## TiNb3Al8 (P4/mmm)
r2SCAN results
volume: 16 A^3/atom

## TiNiSi (P-62m, #189)
r2SCAN results
heat of formation: -0.8 eV per atom

## LiMgHf2B5 (P-3m1, #164)
r2SCAN results
K0: 93 GPa

## Sr15SnW8O40 (P1)
r2SCANh results
volume: 14 A^3/atom

## ZrMnAl (Cmcm, #63)
r2SCAN results
heat of formation: -0.4 eV per atom

## Sr5Ir4As4Br2F4 (I4mm, #107)
r2SCAN+rVV10 results
volume: 20 A^3/atom

## Cs3Sc8Zr4O8N8 (Cm, #8)
r2SCAN+rVV10 results
heat of formation: -2.7 eV per atom

## Ag2Hg2PdF18(0001) surface (P-3, #147)
r2SCAN results
IE (semilocal DFT): 10.62 eV
EA (semi-local DFT): 9.15 eV

## Zr2Au2N (P-3m1, #164)
r2SCAN results
heat of formation: -1.0 eV per atom

## La2AuSi2 (C2/m, #12), neutral vacancy on the La sublattice (V_La)
r2SCAN results
M_tot(with vacancy) − M_tot(pristine): 1.37 μ_B

## Li2GaBS4 (Pc)
r2SCAN results
conduction-band effective mass: 1.04 m_e

## Hg2GeSiP4 (I-4)
HSE06 results
computed bandgap: 1.4 eV

## VIr2N (R3m, #160)
r2SCAN results
volume: 11 A^3/atom

## Ag2HgSnSe2S2 (C2, #5), neutral vacancy on the Ag sublattice (V_Ag)
r2SCAN+rVV10 results
M_tot(with vacancy) − M_tot(pristine): 0.00 μ_B

## Nb2Mo2MnBeAlSi (P4/mbm, #127)
r2SCAN results
average energy of a set of vacancies: 2.61 eV

## Sc15Hf11N27 (P3m1)
r2SCAN+rVV10 results
calculated density: 8.23 g cm⁻³
energy above the convex hull of competing phases: 43 meV atom⁻¹
cohesive energy: 7.18 eV per atom
density of states at the Fermi level: 0.16 per eV per atom

## Ba2AcZr3AsO8 (P4mm, #99), H interstitial (H_i)
the study of a defect (r2SCAN, against HSE06's band edges) results
formation energy of the defect with the Fermi level at mid-gap, under growth conditions that favour it: 0.56 eV

## Y4GaThS4 (I4/m, #87)
PBEsol results
heat of formation: -1.8 eV per atom

## WSeS (P-3m1)
r2SCAN+D4 results
computed bandgap: 1.0 eV
measured: WSeS (P3m1): optical gap 1.9 eV (film, 1 layer, 0 K, photoluminescence)

## Sc2Zr5GeSe14 (P-1)
r2SCAN results
calculated density: 4.90 g cm⁻³
energy above the convex hull of competing phases: 29 meV atom⁻¹
cohesive energy: 4.96 eV per atom

## Mn5O8(110) surface (P4_332, #212)
r2SCAN+U results
E_vac − E_VBM: 6.6 eV

## Cs4PbSnGe2 (I-4)
r2SCAN+rVV10 results
volume: 41 A^3/atom

## Sr2SnTe4 (Ama2)
r2SCAN+rVV10 results
heat of formation: -1.2 eV per atom

## BeIn2S4 (Pc, #7)
r2SCAN+rVV10 results
volume: 22 A^3/atom